Within PBEsol, ZrMoN2 (space group P-6m2) is found to have a density of states within about 0.2 eV of the Fermi energy of 0.515 states/eV per atom and an average band velocity magnitude at E_F of 2.710 10⁵ m/s.

Within PBEsol, wurtzite HgTe (on the lattice of CdTe) (remark: doubtful) is found to have a G_H of 12.62 GPa, an E_Hill of 34.56 GPa, an elastic stiffness c11 of 61.51 GPa, an elastic stiffness c12 of 40.19 GPa, an elastic stiffness c13 of 29.68 GPa and an elastic stiffness c33 of 75.39 GPa. Experiment gives unstrained HgTe (F-43m) a shear modulus of 14.7 GPa and a Young's modulus of 39.4 GPa (290 K, Hill average from single-crystal stiffnesses).